First-principles data

r2SCAN predicts that Ti5Mn4Pd [P4/mmm, No. 123] has a net magnetic moment of 0.00 μB per atom.

r2SCAN gives K6PdF12 [R-3, No. 148] a net magnetic moment of 0.11 μB per atom.

r2SCAN+U gives Sr3CoPtO6 [C2/c] a net magnetic moment of 0.27 μB per atom.

As measured, NiTiO3 (R-3) has a saturation moment per atom of 0.446 μB (in a saturating field, 1.5 K, pulsed-field magnetisation). r2SCAN+U gives NiTiO3 (nickel(II) titanate) [P1, No. 1] a net magnetic moment of 0.00 μB per atom.

r2SCAN predicts that YCo4Zn8 [I4/mmm, No. 139] has a net magnetic moment of 0.44 μB per atom.

r2SCAN+U gives CaFeTi(PO4)3 [R3c, No. 161] a net magnetic moment of 0.00 μB per atom.

r2SCAN+U gives CoCrO4 (cobalt(II) chromate) [Cmcm, No. 63] a net magnetic moment of 0.00 μB per atom.

r2SCAN gives Eu3Ag2In9 [Immm, No. 71] a net magnetic moment of 0.00 μB per atom.

r2SCAN+U gives MnGa2O4 [Imma] a net magnetic moment of 0.00 μB per atom.

r2SCAN gives K4NaPu3O8 [R-3m] a net magnetic moment of 0.81 μB per atom.

r2SCAN gives NbFeRuSn [F-43m] a net magnetic moment of 0.00 μB per atom.

r2SCAN+U gives CuPtO2 [Pmna, No. 53] a net magnetic moment of 0.00 μB per atom.

r2SCAN gives V3Cr [R-3m] a net magnetic moment of 0.00 μB per atom.

r2SCAN+U+rVV10 gives CsNiSbCl6 [P312, No. 149] a net magnetic moment of 0.22 μB per atom.

r2SCAN gives La6AuSn2 [P-62m, No. 189] a net magnetic moment of 0.35 μB per atom.

r2SCAN+U predicts that Ni3TeO8 [P2, No. 3] has a net magnetic moment of 0.33 μB per atom.

r2SCAN gives Ti4Co2Ni3 [C2/m] a net magnetic moment of 0.02 μB per atom.

r2SCAN predicts that VMn11Ga2Al2 [R-3m] has a net magnetic moment of 1.00 μB per atom.

r2SCAN gives Co3RuGa4 [Pmmm, No. 47] a net magnetic moment of 0.00 μB per atom.

r2SCAN+U predicts that CsMnP4O12 [P2_1, No. 4] has a net magnetic moment of 0.22 μB per atom.

r2SCAN predicts that Zr5Co6Zn [Immm, No. 71] has a net magnetic moment of 0.37 μB per atom.

r2SCAN+U+rVV10 predicts that LiAgMn2Br6 [R3] has a net magnetic moment of 0.00 μB per atom.

r2SCAN+rVV10 gives La7ReBr12 [R-3] a net magnetic moment of 0.05 μB per atom.

r2SCAN+U predicts that Ca3Cr2(SeO3)6 [R-3c, No. 167] has a net magnetic moment of 0.21 μB per atom.

r2SCAN gives Cu2Ti3O8 [C2/m, No. 12] a net magnetic moment of 0.00 μB per atom.

r2SCAN predicts that Ti2IrGa [Cmmm, No. 65] has a net magnetic moment of 0.00 μB per atom.

r2SCAN gives ScCr4Al8 [I4/mmm, No. 139] a net magnetic moment of 0.00 μB per atom.

r2SCAN+rVV10 predicts that NaCaNpCl6 [P-31c] has a net magnetic moment of 0.44 μB per atom.

r2SCAN+rVV10 gives La6Co2Rh [P-31m, No. 162] a net magnetic moment of 0.00 μB per atom.

r2SCAN gives CaCu3O(PO4)3 [P2_1/m, No. 11] a net magnetic moment of 0.00 μB per atom.

r2SCAN predicts that Cr2Pd6Au [Fmmm, No. 69] has a net magnetic moment of 0.00 μB per atom.

r2SCAN gives CeZnGeH [P3m1, No. 156] a net magnetic moment of 0.00 μB per atom.